DFT results

Compound & Symmetry & Case & Method & Remark & Result & expt. \\
\hline
BaZnCl$_4$(001) slab & Pbcn & 6.8 Å film & DFT (r2SCAN) & - & electron affinity 2.63 eV & - \\
WRh$_5$ & P-62m & V$_\text{W}^{×}$, 36-atom cell & DFT (r2SCAN) & - & mean outward shift of the defect site's first shell of neighbours 0.011 Å; largest shift of a host atom 0.040 Å & - \\
ScIn$_2$Ga$_3$N$_6$ & Cm & V$_\text{N}^{×}$ (site 1 of 6), 36-atom cell, from the pure elements & mBEEF & doubtful: it includes the strain energy of another functional's geometry & formation energy 2.40 eV & - \\
MgNi$_5$AsP & C2/c & - & DFT (LDA) & doubtful: it includes the strain energy of another functional's geometry & energy of mixing from MgNi5P2 and MgNi5As2 in the Immm structure 4.894 meV/atom & - \\
Sc$_2$Mn$_3$Ge(10-10) slab & P6$_3$/mmc & 8.5 Å film & PBEsol+DMFT & - & largest lasting moment of a d shell in the paramagnet 3.212 μB; largest instantaneous moment of a d shell 3.410 μB & - \\
3R-silver indium oxide(10-10) slab & - & 5.7 Å film & DFT (PBEsol) & - & surface energy 1.20 J/m2 & - \\
HfTi2Al2 & P4/mbm & - & hybrid DFT (HSE06) & - & theoretical band gap 0.00 eV & - \\
MgAg$_2$SnSe$_4$ & I-42m & As$_\text{Se}$, 12.5% As & r²SCAN+D3(BJ) & - & theoretical gap between filled and empty levels 0.000 eV & - \\
Ta$_3$Nb$_5$(110) slab & P4/mmm & 6.9 Å film & MACE-MPA-0 (machine-learned potential) & - & surface energy 2.09 J/m2 & - \\
RuRhTe$_4$ & P2$_1$/c & Rh$_\text{Ru}^{×}$, 24-atom cell & DFT (PBEsol) & - & density of states within about 0.4 eV of the Fermi level 0.556 states/eV per atom & - \\
ScIn$_2$N$_3$(010) slab & Immm & 9.3 Å film & hybrid DFT (HSE06) & - & theoretical band gap 1.58 eV & - \\
alpha-nickel molybdate & C2/m & - & PBEsol+U & - & largest spin moment on one atom 1.644 μB & ordered moment 1.45 μB (for Ni, 1.5 K, neutron powder diffraction) \\
tetragonal zirconium trialuminide & - & - & DFT (PBEsol) & - & density of states within about 0.2 eV of the Fermi level 0.269 states/eV per atom & - \\
Sr$_8$ZnBi$_5$ & I-4 & Sr$_\text{i}^{×}$, 28-atom cell & DFT (PBEsol) & doubtful: a label or description may not fit the structure that was computed & density of states within about 0.4 eV of the Fermi level 0.367 states/eV per atom & - \\
Fe2 N1 Ni1 Pt1 & #123 & palladium on the nickel site (Pd(Ni)), substituted fraction x = 1/6 & DFT (r2SCAN) & - & density of states within about 0.4 eV of the Fermi level 0.573 states/eV per atom; spin polarisation near the Fermi level -66.12 %; net spin moment of the cell 39.87 μB; largest spin moment on one atom 2.902 μB & - \\
Hg3ZnS4 & P-43m & neutral Zn vacancy, 32-atom cell & hybrid DFT (HSE06) & - & theoretical widest gap near the Fermi level 1.154 eV; theoretical gap between filled and empty levels 0.000 eV & - \\